formula; symmetry; system; theory; remark; result; measured
Pb2SSe; R-3m; -1% uniaxial strain along [1-100]; LDA; -; computed E_gap 0.00 eV; unstrained PbS0.5Se0.5 (alloy, Fm-3m): band gap 0.33 eV (300 K)
BaPbZr2O6; Pmm2; -1.5% isotropic strain within the (001) plane; HSE06@PBE; -; computed E_gap 4.96 eV; -
MgZn6O7; R3m; -; PBEsol+D3(BJ); -; orientationally averaged effective hole mass (harmonic average) 0.558 m_0; -
Nb3NiSi4; Pm; -; PBEsol; -; "ρ 6.471 g/cm3; average nearest-neighbour interatomic distance 2.414 Å; lattice parameter a 4.954 Å; b lattice parameter 3.713 Å; unit cell dimension c 6.347 Å; angle β between the conventional lattice vectors a and c 98.64 degrees"; -
ordered PdGe0.25Si0.75; R3; -; PET-OMat-S (machine-learned potential); -; average volume per atom 15.0 A^3/atom; -
SnGe2S3; Cm; -; PBEsol; -; "ρ 4.762 g/cm3; average nearest-neighbour interatomic distance 2.568 Å; lattice parameter a 12.84 Å; b lattice parameter 3.858 Å; unit cell dimension c 5.548 Å; angle β between the conventional lattice vectors a and c 113.9 degrees"; -
Ni3In5Al; P3m1; -; PBEsol; -; density of states N(E) averaged over approximately E_F ± 0.2 eV 0.430 states/eV per atom; -
ordered Ti0.25Zr0.75N; Cmmm; -; PBE; -; average volume per atom 11.6 A^3/atom; -
In4Al2P3Sb3; Cm; +1.5% biaxial strain in the (001) plane; PBEsol; -; average volume per atom 28.4 A^3/atom; -
TaNb2N3; C2/m; pressurized to 15 GPa; LDA; -; density of states N(E) averaged over approximately E_F ± 0.4 eV 0.379 states/eV per atom; -
Pb2WTeO8; I-4; keeping the Ba2WTeO8 lattice; PBEsol; -; orientationally averaged effective hole mass (harmonic average) 1.716 m_0; -
ordered GeTi0.5Zr0.5O3; P4/mmm; -; PBEsol; -; effective mass of electrons 0.28 m_0; -
α-quartz SiO2; P3121; (0001) biaxial strain, ε_∥ = -3%, ε_⊥ = 0; HSE06; -; computed minimum direct band gap 8.110 eV; unstrained SiO2 (P42/mnm): optical gap 8.75 eV (single crystal, 290 K, optical absorption threshold)
alpha-quartz GeO2; -; +2% isotropic strain within the (10-10) plane; WC; -; computed E_gap 3.13 eV; unstrained GeO2 (hexagonal, quartz type, P3121): band gap 6.6 eV
LiMnF3; P6322; -; PBE+U; -; "lattice parameter a 5.192 Å; unit cell dimension c 4.848 Å"; -
Cu3Ag3Sn2; R3m; -; MACE-MPA-0 (machine-learned potential); -; ΔH_f 0.10 eV per atom; -
HfMoN2; P-3m1; -; rev-vdW-DF2; -; avg. Fermi velocity v_F 3.713 10⁵ m/s; -
ordered Hf0.5Ti0.5Se2; P-3m1; +3% axial strain in the [11-20] direction; r²SCAN+D3(BJ); -; "lattice parameter a 3.664 Å; unit cell dimension c 12.13 Å; ρ 6.278 g/cm3; average nearest-neighbour interatomic distance 2.599 Å; minimum first-shell distance around Se 2.562 Å; d_max from Se to its first coordination shell 2.660 Å"; -
Ti3O4Te2; P-3m1; -; LDA; doubtful: it includes the strain energy of another functional's geometry; ΔH_f -2.23 eV per atom; -
ordered Sn0.25Ge0.125Si0.625; Cmm2; -; r²SCAN; -; average volume per atom 23.7 A^3/atom; -
tetragonal Bi2Pd; -; -3.6% axial strain in the [110] direction; LDA; doubtful; ΔE vs. the undeformed cell 5.908 meV/atom; -
FeCoAs2; Pmn21; +2.4% biaxial strain in the (001) plane; PET-OMAD-S (machine-learned potential); -; "ΔE vs. the undeformed cell 13.76 meV/atom; mean biaxial stress (tension positive) 6.916 GPa"; -
α-SnS; -; +2.4% isotropic strain within the (100) plane; rVV10; without LO-TO splitting; top zone-centre optical mode 272 1/cm; -
AgGa3; P63/mmc; -; PBEsol; doubtful; density of states N(E) averaged over approximately E_F ± 0.2 eV 0.348 states/eV per atom; -